Calculated properties

BaMg2Bi2 (P-3m1, no. 164) by HSE06 hybrid DFT -> calculated least direct gap 1.12 eV
rock-salt AgBr by HSE06 hybrid DFT -> calculated least direct gap 3.77 eV, calculated band gap with spin-orbit coupling 1.92 eV [experimental value: band gap = 2.5 eV (powder, UV-vis diffuse reflectance); AgBr (phase not stated): smallest direct gap = 4.44 eV (4.2 K, exciton peak plus binding energy, optical absorption)]
NaSbF4 (P2_1/c, no. 14) by r²SCAN+rVV10 -> calculated least direct gap 4.87 eV
UB2O6 (C2/c, no. 15) by HSE06 hybrid DFT -> calculated least direct gap 4.77 eV
Be7Te5Se2 (P21) by HSE06 hybrid DFT -> calculated least direct gap 3.27 eV, density 4.92 g/cm³, energy above competing phases 23 meV/atom
NaAs4O6Br (R3m, no. 160) by HSE06 hybrid DFT -> calculated least direct gap 4.60 eV
Hf2Br6Cl (C2/m) by HSE06 hybrid DFT -> calculated least direct gap 1.28 eV
Ba2BiAlO6 (Fm-3m) by HSE06 hybrid DFT -> calculated least direct gap 1.29 eV
CuInSeS (I2_12_12_1, no. 24) by HSE06 hybrid DFT -> calculated least direct gap 1.01 eV [experimental value: CuInSeS (alloy, I-42d): band gap = 1.2 eV]
Cu3Br2Cl (Imm2, no. 44) by HSE06 hybrid DFT -> calculated least direct gap 2.29 eV
BaThO3 (Pnma, no. 62) by HSE06 hybrid DFT -> calculated least direct gap 5.56 eV
Ag9GaS6 (P2_13, no. 198) by HSE06 hybrid DFT -> calculated least direct gap 1.46 eV
BiCdSbO6 (P312, no. 149) by HSE06 hybrid DFT -> calculated least direct gap 2.49 eV
cubic perovskite CsMgF3 by HSE06 hybrid DFT -> calculated least direct gap 9.09 eV
CsInO2 (P6_3/mmc, no. 194) by r2SCAN meta-GGA -> calculated least direct gap 2.72 eV
TlCuBeSe2 (Pmc2_1, no. 26) by HSE06 hybrid DFT -> calculated least direct gap 1.69 eV
CsRb3F4 (Pm-3m, no. 221) by HSE06 hybrid DFT -> calculated least direct gap 7.11 eV
LiInO2 (R-3m, no. 166) by r2SCAN meta-GGA -> calculated least direct gap 3.19 eV
HgWO4 (C2/c, no. 15) by HSE06 hybrid DFT -> calculated least direct gap 4.01 eV
KCu(OH)2 (P2_1/c, no. 14) by HSE06 hybrid DFT -> calculated least direct gap 4.42 eV
K4NaAlO4 (I-4, no. 82) by GGA-PBE -> calculated least direct gap 1.51 eV
K3SbSe4 (R3c, no. 161) by HSE06 hybrid DFT -> calculated least direct gap 2.40 eV
KCu3S2 (C2/m) by HSE06 hybrid DFT -> calculated least direct gap 1.62 eV [experimental value: band gap = 1.46 eV (powder, UV-vis absorption)]
RbBa3(N3)Te3 (P2_1/m, no. 11) by HSE06 hybrid DFT -> calculated least direct gap 2.42 eV
NbBrCl (F-43m, no. 216) by HSE06+D3 -> calculated least direct gap 2.49 eV, density 5.56 g/cm³, energy above competing phases 33 meV/atom
Tl2BiCu3Se4 (P-1, no. 2) by HSE06 hybrid DFT -> calculated least direct gap 0.76 eV
LiBiO3 (R3c, no. 161) by r2SCAN meta-GGA -> calculated least direct gap 1.25 eV [experimental value: LiBiO3 (Pccn): optical gap = 1.8 eV (diffuse reflectance)]
Cs3TlV2O6F2 (P2_1/m, no. 11) by HSE06 hybrid DFT -> calculated least direct gap 4.99 eV
Li2HfO3 (C2/c, no. 15) by HSE06 hybrid DFT -> calculated least direct gap 6.10 eV
NaMgAsO4 (Pnma, no. 62) by r2SCAN meta-GGA -> calculated least direct gap 4.52 eV
MgBe2N2 (P-3m1) by HSE06 hybrid DFT -> calculated least direct gap 6.56 eV
RbKCuP (Pbcm, no. 57) by HSE06 hybrid DFT -> calculated least direct gap 1.93 eV